Calculated properties

Compound & Space group & Method & Remark & Magnetic moment [μB/atom] & experimental value \\
\hline
tetragonal ordered AlSb0.5As0.5 & I-42d, tetragonal & r2SCAN & - & 0.00 & - \\
rhombohedral Ag2AuF & R3m, rhombohedral & r2SCAN & - & 0.00 & - \\
WNi9Ga2 & P4/mmm & r2SCAN & - & 0.00 & - \\
rhombohedral Ba2BiSbO6 & - & r²SCANh & - & 0.00 & - \\
Y5N & R-3m & r2SCAN & - & 0.10 & - \\
rhombohedral CaZnO2 & R-3m, rhombohedral & HSE06 & - & 0.00 & - \\
hexagonal BaAl(BO3)F2 & P-62c, hexagonal & r2SCAN & - & 0.00 & - \\
orthorhombic Sr3UN4 & Fmm2, orthorhombic & r2SCAN & - & 0.00 & - \\
triclinic KC3O5N4H & P-1, triclinic & r²SCAN+rVV10 & - & 0.00 & - \\
In3Se2S2 & C2/m & r²SCAN+rVV10 & - & 0.00 & - \\
tetragonal Nb3Al2 & P4/mbm, tetragonal & r2SCAN & - & 0.00 & - \\
tetragonal SrRu2Zn2B & P4/mmm, tetragonal & r2SCAN & the magnetic order is undecided & 0.09 & - \\
rhombohedral CdGa4As4S & R3m, rhombohedral & r²SCANh & - & 0.00 & - \\
L10 FePd & - & OFR2 & - & 1.66 & Fe0.5Pd0.5 (alloy, Fm-3m): saturation moment per atom = 1.586 μB \\
orthorhombic MnFeB2 & Pmc2_1, orthorhombic & r2SCAN & - & 1.09 & MnFeB2 (alloy, Pnma): saturation moment per atom = 0.6816 μB (magnetometry) \\
hexagonal Zr5Sn3 & P6_3/mcm, hexagonal & r2SCAN & - & 0.00 & - \\